Compound, Space group, Case, Method, Remark, Result, expt.
MgO, F-43m, -, DFT-PBEsol, -, volume 12.0 Å³/atom, "MgO (Fm-3m): volume 9.35 Å³/atom (300 K, diffraction)"
HgZnS₂(112̄0) slab, "R3m, #160", 5.9 Å film, AM05, -, valence band maximum below the vacuum level 5.60 eV, -
H₄MgMnO₄, -, free-standing 2D crystal, DFT-PBEsol, not the ground state, calculated energy band gap 0.16 eV, -
Ga2AlPAs2, P3m1, "(11-20) surface, 4.0 Å film", HSE06@PBE, -, calculated energy band gap 2.47 eV, -
YNi₅, "P6/mmm, #191", "Sr_Y, 1 in 6", DFT-r2SCAN, -, DOS within ~0.4 eV of EF 0.906 states/eV per atom; near-EF spin polarization -56.32 %; net spin magnetic moment per cell 12.35 Bohr magnetons; largest atomic spin magnetic moment 0.546 Bohr magnetons, -
PtSSe, "P2₁/m, #11", "neutral V_Se, 24-atom cell", PBE+D3(BJ), -, mean outward displacement of first-shell atoms from the defect site -0.025 Å; largest host-atom relaxation distance 0.057 Å, -
SnGeBi₄Te₈, "C2/m, #12", "free-standing 2D crystal, 1 layer", rVV10, -, ΔHf -0.16 eV atom⁻¹, -
wurtzite CdS, P63mc, "Mg substituting for Cd, 1 in 18", SevenNet-l3i5 (machine-learned potential), -, ΔE_sub -1.48 eV, -
monoclinic ZrO₂, -, -, GLLB-SC, -, calculated largest Eg near the Fermi energy 6.649 eV; calculated energy gap between occupied and unoccupied states 6.649 eV, band gap 5.5 eV
Sn₂Si₃Ge₅, "P3m1, #156", -, DFT-PBE, -, volume 25.0 Å³/atom, -
SnWO₄, "I4₁md, #109", -, DFT-PBEsol, -, DOS within ~0.4 eV of EF 0.416 states/eV per atom, -
K₄HgP₂, "R3̄m, #166", "Ba_K (9-fold site), under +0.8% of biaxial strain in the (0001) plane, 6.25% Ba", DFT-PBEsol, "doubtful: the moment doesn't fit the electron count, so bands are partly filled on this k-mesh", calculated largest Eg near the Fermi energy 0.789 eV; calculated energy gap between occupied and unoccupied states 0.000 eV, -
GaAlN₂(110) slab, "P4/mmm, #123", 16.6 Å film, PET-MAD-S 1.6 (machine-learned potential), -, surface energy 1.26 J m-2, -
SnGe₃Si₂N₈, "Imm2, #44", -, DFT-PBE, -, calculated largest Eg near the Fermi energy 1.832 eV; calculated energy gap between occupied and unoccupied states 1.832 eV, -
BeCd2SSe2, Imm2, "(010) surface, 12.3 Å film", DFT-PBE, -, surface energy 0.31 J m-2, -
BaSrZrTiO₆, "F4̄3m, #216", -, PBE+U, doubtful: the cell and its end members may not have kept one structure, "E_mix (ref. Ba₂ZrTiO₆ and Sr₂ZrTiO₆, both Fm3̄m) 4.432 meV atom⁻¹", -
AlB₃Sb₄, "P4̄3m, #215", -, DFT-PBE, -, calculated energy band gap 0.00 eV, -
BaAg₂TiSe₄(010) slab, "I222, #23", 7.5 Å film, DFT-PBEsol, -, electron affinity (EA) 4.34 eV, -
WMo₃N₄, "P6̄m2, #187", -, DFT-PBEsol, -, a 2.833 Å; lattice parameter c 11.34 Å; density ρ 11.12 g/cc; ⟨dNN⟩ 2.142 Å; shortest interatomic distance 2.124 Å, -
Sr4TeS3, Pm-3m, -, DFT-PBEsol, -, density ρ 4.082 g/cc; ⟨dNN⟩ 3.079 Å; a 6.159 Å; mean interatomic distance between tellurium and its 6 nearest neighbouring atoms 3.079 Å; mean interatomic distance between sulfur and its 6 nearest neighbouring atoms 3.079 Å, -
PbSiGe₂(112̄0) slab, "P3m1, #156", 6.3 Å film, DFT-r2SCAN, -, work function Φ 5.04 eV, -
WMoSi₄(100) slab, "Cmmm, #65", 11.4 Å film, DFT-PBE, -, ⟨dNN⟩ 2.555 Å; slab thickness between the outermost nuclei 9.148 Å; shortest interatomic distance 2.517 Å, -
Au₃Cu, "P4/mmm, #123", "In_Au (site 1 of 2), under +1.5% of biaxial strain in the (001) plane, 1 in 24", DFT-PBE, -, a 4.106 Å; mean distance between the dopant and its 12 nearest neighbours 2.902 Å; relative variation of the volume per atom 0.575 %, -
In₃Al₂GaN₆, "P31m, #157", -, PBE+D3(BJ), doubtful: it includes the strain energy of another functional's geometry, ΔHf -0.47 eV atom⁻¹, -
TaW₃Si₈, "P4/mmm, #123", "neutral V_Si (next to 5 Si, 2 Ta and 3 W), 24-atom cell, from the pure elements", DFT-r2SCAN, -, ΔEf 2.79 eV, -
Nb₂CS₂, -, "P_S in a sheet, 25% P", BLYP, -, DOS within ~0.4 eV of EF 0.360 states/eV per atom, -
BaZrTe₆, "Amm2, #38", "neutral Zrᵢ, 32-atom cell", PBE+D3(BJ), -, DOS within ~0.4 eV of EF 0.375 states/eV per atom, -
Si9Ge3N16, P1, "neutral N vacancy (site 5 of 16), 28-atom cell, from the pure elements", DFT-r2SCAN, doubtful: it includes the strain energy of another functional's geometry, ΔEf 4.85 eV, -
InSc₂BN₄(010) slab, "Cm, #8", 3.4 Å film, DFT-PBEsol, "doubtful: the cells may differ in a second way, such as a distortion that only some of them made, so their differences needn't come from the stated change", valence band maximum below the vacuum level 4.98 eV, -
HfZrO₄, "Pc, #7", -, DFT-PBE, -, ΔHf -3.51 eV atom⁻¹, -
AgCuIn₂Se₄, "I4̄, #82", "neutral V_Ag, 32-atom cell, from the pure elements", DFT-PBE, -, ΔEf 0.63 eV, -
Zn2InGaAl2O8, C2/m, -, SevenNet-l3i5 (machine-learned potential), -, bulk modulus B 168 GPa, -